Mn3IrN (Pm-3m): theory against experiment

### Volume
| source | value | notes |
|---|---|---|
| PET-OMat-S (machine-learned potential) | 11.47 Å³/atom | calculated |
| SevenNet-0 (machine-learned potential) | 11.87 Å³/atom | calculated |
| experiment | 11.98 Å³/atom | diffraction |